First-principles data

Calculations on ScMg₂Au₂ (Pmmn) with r2SCAN yield a plasma energy ħω_p of 4.06 eV, an rms Fermi velocity ⟨v_F²⟩^(1/2) of 4.10 ×10⁵ m/s, a ρ_0λ product of 13.7 ×10⁻¹⁶ Ω m², a lowest Drude plasma frequency of 3.21 eV, a maximum Drude plasma frequency of 4.61 eV and a product of bulk resistivity and mean free path (ρ_0λ) along the optimal axis of 11.3 ×10⁻¹⁶ Ω m².
Calculations on MgHfPd₃ (Cm) with r2SCAN yield a bare Drude plasma energy of 4.46 eV, a lowest bare plasma energy over all polarisations of 4.21 eV, a lowest plasmon energy of 9.63 eV, an α_s (opaque sample) of 47 %, a visible transmittance T_vis at a film thickness of 10 nm of 25 % and a width of the photon-energy range with hyperbolic dispersion of 0.00 eV.
Calculations on C₁₉H₁₆O₂ (P1̄) with r2SCAN+rVV10 shifted to the HSE06 gap yield a static index of refraction (electronic only) of 1.80, a high-frequency relative permittivity of 3.22, a RI at 589 nm of 1.85, a Δn (long-wavelength limit) of 0.232, an optical anisotropy Δn (589 nm) of 0.297 and an Abbe coefficient of 17.
Calculations on TiRuPtGa (I4̄m2) with r2SCAN yield a principal EFG component V_zz at the Ti site of -0.90 ×10²¹ V/m², a Ti-site field-gradient asymmetry parameter of 0.00, a Ti quadrupolar coupling magnitude of 5.35 MHz, a highest nuclear quadrupole resonance frequency of titanium of 1.15 MHz, a principal EFG component V_zz at the Ru site of 4.73 ×10²¹ V/m² and a Ru-site field-gradient asymmetry parameter of 0.00.
Calculations on Pt₂Cu₃Au₃ (Immm) with r2SCAN yield a volume per atom of 15 Å³ per atom.
With r2SCAN+rVV10, we obtain for NbSe3 (P21/m) a bare Drude plasma energy of 1.75 eV, a lowest bare plasma energy over all polarisations of 0.48 eV, a lowest plasmon energy of 21.17 eV, an α_s (opaque sample) of 60 %, a visible transmittance T_vis at a film thickness of 10 nm of 33 % and a width of the photon-energy range with hyperbolic dispersion of 0.18 eV. Experiment gives NbSe3 (P21/m) a plasma energy of 1.15 eV (along chain direction).
With r2SCAN, we obtain for Cs₂C₂O₄ (P2₁/c) an average Bader volume of Cs of 35.9 Å3, an average Bader volume of C of 4.7 Å3 and an average Bader volume of O of 18.4 Å3.
With r2SCAN, we obtain for Ba₂AgAuZn (P2₁/m) a plasma energy ħω_p of 2.43 eV, an rms Fermi velocity ⟨v_F²⟩^(1/2) of 3.56 ×10⁵ m/s, a ρ_0λ product of 32.2 ×10⁻¹⁶ Ω m², a lowest Drude plasma frequency of 1.87 eV, a maximum Drude plasma frequency of 2.99 eV and a product of bulk resistivity and mean free path (ρ_0λ) along the optimal axis of 23.3 ×10⁻¹⁶ Ω m².
Calculations on Cu₂NiF₈ (P2₁/c) with r2SCAN+U yield a magnetic moment on the copper atom of 0.05 Bohr magnetons and a magnetic moment on the nickel atom of 1.70 Bohr magnetons.
Calculations on Mo₃Mn (Pm3̄n) with r2SCAN yield a 11 component of the elastic stiffness tensor in Voigt notation of 455 GPa, a 12 component of the elastic stiffness tensor in Voigt notation of 108 GPa and a 44 component of the elastic stiffness tensor in Voigt notation of 80.9 GPa.
Calculations on Lu2Ir2O7 (Fd-3m) with r2SCAN yield a shear modulus of 97.1 GPa, a Young's modulus E of 255 GPa, a Poisson's ratio of 0.31, a crystal density of 11 g/cc, a bulk modulus −V(∂P/∂V) of 226 GPa and a universal elastic anisotropy index of 0.01. When it is measured, the bulk modulus is 210.4 GPa (pyrochlore, powder, 300 K, high-pressure synchrotron XRD).
With r2SCAN+U, we obtain for PbBi₂Fe₂TiO₉ (Cmm2) an average partial charge on lead by Bader partitioning of 1.41 e, an average partial charge on bismuth by Bader partitioning of 1.96 e, an average partial charge on iron by Bader partitioning of 1.86 e, an average partial charge on titanium by Bader partitioning of 2.31 e and an average partial charge on oxygen by Bader partitioning of -1.26 e.
Calculations on Zr₆AuBi (Pm3̄) with r2SCAN yield a bulk modulus of 112 GPa.
With r2SCAN, we obtain for SrCaZnAsP (Cmc21) an average Bader volume of Sr of 20.6 Å3, an average Bader volume of Ca of 13.4 Å3, an average Bader volume of Zn of 16.0 Å3, an average Bader volume of As of 38.1 Å3 and an average Bader volume of P of 32.3 Å3.
With r2SCAN, we obtain for SrNi5P2 (Immm) an average partial charge on strontium by Bader partitioning of 1.34 e, an average partial charge on nickel by Bader partitioning of -0.02 e and an average partial charge on phosphorus by Bader partitioning of -0.61 e.
Calculations on AlPO₄ (P1̄) with r2SCAN yield an electron effective mass m_e* along the a direction of 0.59 m₀, an electron effective mass along an axis tilted 4 degrees from [011̄] of 0.69 m₀ and an electron effective mass along an axis tilted 6 degrees from [011] of 0.77 m₀.
Calculations on Mg₅AgGa₄ (P4/mmm) with r2SCAN yield a bulk modulus of 57 GPa.
With r2SCAN+U, we obtain for CrTcF₆ (C2/m) a magnetisation μ_0M of 0.11 T.
Calculations on Ca₂Pt₃GaGe₄ (P4̄m2) with r2SCAN yield a real part of the dielectric function at 633 nm of -4.2 and an imaginary dielectric function ε_2(633 nm) of 14.
With r2SCAN, we obtain for ScNbO4 (C2/c) a hole mass 16° off the bc-plane normal of 1.6 m₀, a m_h at 16° to [001] of 3.1 m₀ and a hole effective mass along b of 17 m₀.
Calculations on AgCuCdSiS4 (I-4) with r2SCAN shifted to the HSE06 gap yield a static index of refraction (electronic only) of 2.44, a high-frequency relative permittivity of 5.97, a RI at 589 nm of 2.65, a Δn (long-wavelength limit) of 0.006, an optical anisotropy Δn (589 nm) of 0.045 and a threshold energy for direct absorption of 1 per micrometer of 2.18 eV.
With r2SCAN, we obtain for TaNb₁₄Ga (P4/mmm) an average interband ε₂ between 800 and 2500 nm of 54.
With r2SCAN, we obtain for Ti5GaSb2 (I4/mcm) a 11 component of the elastic stiffness tensor in Voigt notation of 245 GPa, a 12 component of the elastic stiffness tensor in Voigt notation of 96.4 GPa, a 13 component of the elastic stiffness tensor in Voigt notation of 65.0 GPa, a 33 component of the elastic stiffness tensor in Voigt notation of 214 GPa, a 44 component of the elastic stiffness tensor in Voigt notation of 61.9 GPa and a 66 component of the elastic stiffness tensor in Voigt notation of 88.0 GPa.
With r2SCAN, we obtain for ordered Cs₀.₅Na₀.₅C (Pbcm) a principal EFG component V_zz at the Cs site of -2.03 ×10²¹ V/m², a Cs-site field-gradient asymmetry parameter of 0.25, a Cs quadrupolar coupling magnitude of 0.168 MHz, a highest nuclear quadrupole resonance frequency of cesium of 0.036 MHz, a principal EFG component V_zz at the Na site of 0.84 ×10²¹ V/m² and a Na-site field-gradient asymmetry parameter of 0.50.